Q: What does DFT (PBE) give for CoFeMn2 (Pmm2) (-2% axial strain in the [001] direction) (remark: doubtful)?
A: The atomic volume is 10.3 Å³ per atom.

Task: estimate the MACE-MPA-0 (machine-learned potential) result for NbAlO4 (P2_1).
Answer: atomic volume 10.2 Å³ per atom

Q: What does MACE-MPA-0 (machine-learned potential) give for GaBi2ScO6 (R-3) (biaxially strained by -3% in the (0001) plane)?
A: The atomic volume is 12.8 Å³ per atom.

Q: What does DFT (r2SCAN) give for HfNi3 (P63/mmc)?
A: The atomic volume is 12.6 Å³ per atom.

Task: estimate the DFT (PBE) result for SnSi2O6 (C2).
Answer: atomic volume 14.9 Å³ per atom

Task: estimate the DFT (PBEsol) result for Sr2ScNbO6 (I4/m) (+1.5% uniaxial strain along [100]).
Answer: atomic volume 13.0 Å³ per atom

Task: estimate the DFT (PBEsol) result for SnTiCa2O6 (Fm-3m).
Answer: atomic volume 12.2 Å³ per atom

Task: estimate the WC result for TaBi2SbO10 (P4mm) (at 1.5 GPa).
Answer: atomic volume 21.4 Å³ per atom

Q: What does DFT (r2SCAN) give for Sc3GaB (Pm-3m) (at 6 GPa)?
A: The atomic volume is 18.5 Å³ per atom.

Task: estimate the SevenNet-0 (machine-learned potential) result for Zn3Mn (Pm-3m) (remark: not the ground state).
Answer: atomic volume 13.8 Å³ per atom
Experimentally, it has a volume of 14.38 Å³/atom (diffraction).

Q: What does BLYP give for Zr6BSnSi (P-6)?
A: The atomic volume is 20.7 Å³ per atom.

Task: estimate the GFN1-xTB (tight binding) result for Al2InBP4 (P3m1) (+1.5% axial strain in the [0001] direction).
Answer: atomic volume 20.4 Å³ per atom

Task: estimate the MACE-MPA-0 (machine-learned potential) result for Ga2YLuO6 (Imm2).
Answer: atomic volume 11.3 Å³ per atom

Task: estimate the MACE-MPA-0 (machine-learned potential) result for Al6Ir5Rh (P4/mmm).
Answer: atomic volume 13.6 Å³ per atom

Q: What does SevenNet-l3i5 (machine-learned potential) give for Sc7Cl10 (C2/m) (biaxially strained by -0.5% in the (001) plane)?
A: The atomic volume is 26.2 Å³ per atom.
As measured, unstrained Sc7Cl10 (C2/m) has a volume of 23.71 Å³/atom (diffraction).

Q: What does rev-vdW-DF2 give for Cu?
A: The atomic volume is 11.5 Å³ per atom.
Experiment gives Cu (Fm-3m) a volume of 11.50 Å³/atom (diffraction).

Q: What does r2SCAN+SOC give for WTeO6 (P4/mmm)?
A: The atomic volume is 13.4 Å³ per atom.

Q: What does DFT (PBEsol) give for Al5InN6 (Cm)?
A: The atomic volume is 11.2 Å³ per atom.

Q: What does PW91 give for wurtzite SiGe (-0.75% axial strain in the [1-100] direction)?
A: The atomic volume is 21.9 Å³ per atom.

Q: What does DFT (r2SCAN) give for SnTiSr2O6 (P4/mmm) (at 8 GPa)?
A: The atomic volume is 12.2 Å³ per atom.

Q: What does MACE-MPA-0 (machine-learned potential) give for Ga2NiLa (Cmmm)?
A: The atomic volume is 20.1 Å³ per atom.

Q: What does PBEsol+U give for ZnCdSSe (P3m1) (biaxially strained by -1% in the (0001) plane)?
A: The atomic volume is 23.0 Å³ per atom.

Q: What does MACE-MPA-0 (machine-learned potential) give for Ni6VNb (C2/m) (-1% axial strain in the [001] direction)?
A: The atomic volume is 12.0 Å³ per atom.

Task: estimate the DFT (LDA) result for In2BP3 (P3m1).
Answer: atomic volume 20.2 Å³ per atom